Calculated properties

Task: estimate the revPBE result for Ta3V3GaGe in R3 (remark: doubtful: it includes the strain energy of another functional's geometry).
Answer: energy of formation -0.1 eV/atom

Q: What does MACE-MPA-0 (machine-learned potential) give for Ni4SeTe3 in P-6m2, no. 187?
A: The bulk modulus is 99 GPa.

Task: estimate the PET-OMat-S (machine-learned potential) result for SnGe in P63mc, no. 186.
Answer: volume 30 Å³/atom

Q: What does DFT (r2SCAN) give for WMoS2Se2 in P-6m2?
A: The calculated smallest direct gap is 0.740 eV.
In the lab, WMoS2Se2 (alloy, P63/mmc) shows an optical gap of 1.74 eV (nanostructure, UV-Vis absorbance).

Q: What does revPBE give for LuYTa2O8 in P2, no. 3?
A: The volume is 13 Å³/atom.

Task: estimate the DFT (PBEsol) result for MnCo3Ni in R3m, no. 160 (under 4 GPa).
Answer: volume 10 Å³/atom

Q: What does DFT (PBE) give for MnCoPd3Ni3 in P4mm, no. 99 (ε = +2% along [001], all other strain components zero)?
A: The density of states within about 0.2 eV of the Fermi level is 1.090 states/eV per atom, the spin polarisation near the Fermi level is -65.15 %, the largest spin moment on one atom is 3.619 μB, the energy relative to the unstrained cell is 3.486 meV/atom and the uniaxial stress, positive in tension is 4.280 GPa.

Task: estimate the DFT (PBEsol) result for edgarbaileyite (Hg6Si2O7).
Answer: volume 17 Å³/atom
In experiments on Hg6Si2O7 (C2/m), the volume is 16.74 Å³/atom (diffraction).

Task: estimate the PET-OMAD-S (machine-learned potential) result for KLiCu2Te2 in P-3m1 (remark: without LO-TO splitting).
Answer: top optical phonon 305 cm-1

Q: What does SevenNet-0 (machine-learned potential) give for CoZrO3 in R3c, no. 161 (remark: without LO-TO splitting)?
A: The top optical phonon is 684 cm-1.

Q: What does MS2 give for TiNbC2 in Imma, no. 74?
A: The density of states within about 0.4 eV of the Fermi level is 0.310 states/eV per atom.

Q: What does MACE-MPA-0 (machine-learned potential) give for Zn2SeTe in P3m1, no. 156 (under 8 GPa)?
A: The volume is 24 Å³/atom.

Task: estimate the DFT (PBEsol) result for beta-quartz SiO2 (uniaxially strained by +1.5% along [1-100]).
Answer: calculated smallest direct gap 5.731 eV
As measured, unstrained SiO2 (P42/mnm) has an optical gap of 8.75 eV (single crystal, 290 K, optical absorption threshold).

Q: What does MACE-MPA-0 (machine-learned potential) give for SnGe3Si2N8 in Pm, no. 6?
A: The volume is 13 Å³/atom.

Task: estimate the SevenNet-0 (machine-learned potential) result for C14 Laves phase NbFe2 (biaxially strained by -3% in the (0001) plane).
Answer: volume 13 Å³/atom

Task: estimate the PBE+D3(BJ) result for MoReS4 in Pm (+1% biaxial strain in the (001) plane).
Answer: density of states within about 0.2 eV of the Fermi level 0.506 states/eV per atom, energy relative to the unstrained cell 1.879 meV/atom and mean in-plane stress, positive in tension 1.740 GPa